DFT results

| formula | space group | case | experiment | theory | remark | result |
|---|---|---|---|---|---|---|
| Al2CS | R3m | - | - | HSE06@PBE | - | calculated largest eigenvalue gap in the neighborhood of the Fermi level 1.723 eV; calculated E$_{gap}$ (HOMO-LUMO) 1.723 eV |
| GaAl$_{2}$BN$_{4}$ | Pm | - | - | r2SCAN0 | - | calculated largest eigenvalue gap in the neighborhood of the Fermi level 4.448 eV; calculated E$_{gap}$ (HOMO-LUMO) 4.448 eV |
| NaLiAl$_{2}$O$_{4}$ | C2/m | neutral oxygen vacancy ($\mathrm{V_{O}}$) (6-fold site), supercell of 32 atoms | - | DFT (PBE) | - | calculated largest eigenvalue gap in the neighborhood of the Fermi level 3.430 eV; calculated E$_{gap}$ (HOMO-LUMO) 3.430 eV |
| InGaAl2N4 | Pm | - | - | DFT (PBE) | - | calculated largest eigenvalue gap in the neighborhood of the Fermi level 1.548 eV; calculated E$_{gap}$ (HOMO-LUMO) 1.548 eV |
| Sc$_{3}$InGa$_{2}$N$_{6}$ | Cm | neutral indium-on-scandium antisite ($\mathrm{In_{Sc}}$) (site 2 of 3), supercell of 24 atoms | - | DFT (PBEsol) | - | calculated largest eigenvalue gap in the neighborhood of the Fermi level 1.764 eV; calculated E$_{gap}$ (HOMO-LUMO) 1.764 eV |
| Al3GaO6 | Cm | neutral Li interstitial, 30-atom cell | Al3GaO6 (alloy, R-3c): band gap 7.88 eV (film, XPS energy-loss onset) | DFT (PBEsol) | - | calculated largest eigenvalue gap in the neighborhood of the Fermi level 3.509 eV; calculated E$_{gap}$ (HOMO-LUMO) 0.000 eV |
| YLuTa$_{2}$O$_{8}$ | C2 | neutral oxygen self-interstitial ($\mathrm{O_{i}}$), supercell of 24 atoms | - | DFT (PBE) | - | calculated largest eigenvalue gap in the neighborhood of the Fermi level 3.579 eV; calculated E$_{gap}$ (HOMO-LUMO) 3.579 eV |
| GeSi3O8 | C2 | Ga substituting for Si (site 1 of 2), 1 in 6 | - | WC | - | calculated largest eigenvalue gap in the neighborhood of the Fermi level 4.516 eV; calculated E$_{gap}$ (HOMO-LUMO) 0.000 eV |
| Pb$_{2}$SeTe | R-3m | neutral selenium vacancy ($\mathrm{V_{Se}}$), supercell of 28 atoms | undoped PbSe0.5Te0.5 (alloy, Fm-3m): band gap 0.3 eV (300 K, optical gap) | HSEsol | doubtful | calculated largest eigenvalue gap in the neighborhood of the Fermi level 0.605 eV |
| GeSi$_{5}$N$_{8}$ | Pm | - | - | hybrid DFT (HSE06) | - | calculated largest eigenvalue gap in the neighborhood of the Fermi level 5.648 eV; calculated E$_{gap}$ (HOMO-LUMO) 5.648 eV |
| GaTe (gallium telluride) | - | two-dimensional (2D) nanosheet | - | hybrid DFT (HSE06) | - | calculated largest eigenvalue gap in the neighborhood of the Fermi level 2.234 eV; calculated E$_{gap}$ (HOMO-LUMO) 2.234 eV |
| YScInN$_{3}$ | C2/m | cadmium dopant on an indium site ($\mathrm{Cd_{In}}$) (site 2 of 2), 25% Cd-doped | - | DFT (LDA) | - | calculated largest eigenvalue gap in the neighborhood of the Fermi level 1.104 eV; calculated E$_{gap}$ (HOMO-LUMO) 0.000 eV |
| Mg$_{2}$GeSiO$_{6}$ | R3 | iron dopant on a germanium site ($\mathrm{Fe_{Ge}}$), 1 in every 4 substituted | - | DFT (PBE) | - | calculated largest eigenvalue gap in the neighborhood of the Fermi level 0.964 eV; calculated E$_{gap}$ (HOMO-LUMO) 0.330 eV |
| Mg$_{4}$GeSiO$_{8}$ | P3m1 | neutral silicon-on-magnesium antisite ($\mathrm{Si_{Mg}}$) (site 2 of 2), supercell of 28 atoms | - | DFT (PBE) | - | calculated largest eigenvalue gap in the neighborhood of the Fermi level 1.754 eV; calculated E$_{gap}$ (HOMO-LUMO) 0.971 eV |
| HfSn3O8 | P2/m | N substituting for O (site 3 of 4), 6.25% N | - | HSE06@PBE | - | calculated largest eigenvalue gap in the neighborhood of the Fermi level 3.014 eV; calculated E$_{gap}$ (HOMO-LUMO) 3.014 eV; total spin magnetic moment of the cell 1 μB; largest single-site spin moment (m$_{max}$) 0.314 μB |
| HfZrSi$_{2}$O$_{8}$ | I-4m2 | - | - | PBE+U | - | calculated largest eigenvalue gap in the neighborhood of the Fermi level 4.676 eV; calculated E$_{gap}$ (HOMO-LUMO) 4.676 eV |
| Mg3Zn3S5Se | P3m1 | neutral Se-on-S antisite (site 5 of 5), 36-atom cell | - | HSE06@PBE | - | calculated largest eigenvalue gap in the neighborhood of the Fermi level 2.940 eV; calculated E$_{gap}$ (HOMO-LUMO) 2.940 eV |
| CdZnSeTe | Cm | neutral Zn-on-Cd antisite, under +2.25% of biaxial strain in the (11-20) plane (on the ordered crystal's own axes), 32-atom cell | - | PBEsol+D3(BJ) | - | calculated largest eigenvalue gap in the neighborhood of the Fermi level 0.213 eV; calculated E$_{gap}$ (HOMO-LUMO) 0.213 eV |
| alpha-quartz germanium dioxide | - | - | band gap 6.6 eV (hexagonal, quartz type) | DFT (PBEsol) | - | calculated largest eigenvalue gap in the neighborhood of the Fermi level 3.368 eV; calculated E$_{gap}$ (HOMO-LUMO) 3.368 eV |
| Ga$_{6}$As$_{5}$Sb | P1 | neutral antimony-on-arsenic antisite ($\mathrm{Sb_{As}}$) (site 3 of 5), supercell of 24 atoms | - | HSEsol | - | calculated largest eigenvalue gap in the neighborhood of the Fermi level 0.840 eV; calculated E$_{gap}$ (HOMO-LUMO) 0.840 eV |
| Ge$_{2}$SiN$_{4}$ | I-42d | neutral silicon vacancy ($\mathrm{V_{Si}}$), supercell of 28 atoms | - | HSE06@PBE | - | calculated largest eigenvalue gap in the neighborhood of the Fermi level 1.545 eV; calculated E$_{gap}$ (HOMO-LUMO) 1.331 eV; total spin magnetic moment of the cell 4 μB; largest single-site spin moment (m$_{max}$) 0.266 μB |
| ScY2AlN4 | P-42m | - | - | DFT (PBEsol) | - | calculated largest eigenvalue gap in the neighborhood of the Fermi level 0.859 eV; calculated E$_{gap}$ (HOMO-LUMO) 0.859 eV |
| LiCdPO$_{4}$ | C2 | silver dopant on a cadmium site ($\mathrm{Ag_{Cd}}$), biaxial ε$_{∥}$ = +1.6% on (110), doping level 1/5 | - | DFT (PBEsol) | - | calculated largest eigenvalue gap in the neighborhood of the Fermi level 2.431 eV; calculated E$_{gap}$ (HOMO-LUMO) 0.333 eV |
| Ga2Al3P5 | Cm | Si substituting for Ga, 1 in 6 | - | DFT (PBEsol) | - | calculated largest eigenvalue gap in the neighborhood of the Fermi level 1.340 eV; calculated E$_{gap}$ (HOMO-LUMO) 0.000 eV |
| HfZrTi$_{2}$O$_{8}$ | I-4m2 | neutral titanium vacancy ($\mathrm{V_{Ti}}$) (site 2 of 2), supercell of 36 atoms | - | PW91 | - | calculated largest eigenvalue gap in the neighborhood of the Fermi level 1.941 eV; calculated E$_{gap}$ (HOMO-LUMO) 0.264 eV |
| Ba$_{2}$ZnGe$_{2}$O$_{7}$ | P-42$_{1}$m | - | - | hybrid DFT (HSE06) | - | calculated largest eigenvalue gap in the neighborhood of the Fermi level 5.020 eV; calculated E$_{gap}$ (HOMO-LUMO) 5.020 eV |
| GeSiS$_{4}$ | I-4 | neutral silicon self-interstitial ($\mathrm{Si_{i}}$), supercell of 30 atoms | - | DFT (PBE) | - | calculated largest eigenvalue gap in the neighborhood of the Fermi level 1.135 eV; calculated E$_{gap}$ (HOMO-LUMO) 1.135 eV |
| Li$_{5}$PCl$_{2}$ | P2/m | sodium dopant on a lithium site ($\mathrm{Na_{Li}}$) (site 4 of 5), 1 in every 20 substituted | - | DFT (r2SCAN) | - | calculated largest eigenvalue gap in the neighborhood of the Fermi level 1.996 eV; calculated E$_{gap}$ (HOMO-LUMO) 1.996 eV |
| BAl$_{3}$P$_{2}$As$_{2}$ | P3m1 | - | - | HSE06@PBE | - | calculated largest eigenvalue gap in the neighborhood of the Fermi level 1.466 eV; calculated E$_{gap}$ (HOMO-LUMO) 1.466 eV |
| LaAlO$_{3}$ (lanthanum aluminate) | I4/mcm | - | LaAlO3 (perovskite, R-3c): band gap 5.6 eV | DFT (r2SCAN) | - | calculated largest eigenvalue gap in the neighborhood of the Fermi level 4.060 eV; calculated E$_{gap}$ (HOMO-LUMO) 4.060 eV |
| Cs$_{2}$LiInCl$_{6}$ | Fm-3m | - | - | LAK | - | calculated largest eigenvalue gap in the neighborhood of the Fermi level 3.974 eV; calculated E$_{gap}$ (HOMO-LUMO) 3.974 eV |
| PtS | P42/mmc | As substituting for S, under -0.75% of biaxial strain in the (001) plane, 2.78% As | undoped PtS (P42/mmc): optical gap 0.8 eV (298 K) | DFT (PBE) | - | calculated largest eigenvalue gap in the neighborhood of the Fermi level 0.451 eV; calculated E$_{gap}$ (HOMO-LUMO) 0.000 eV |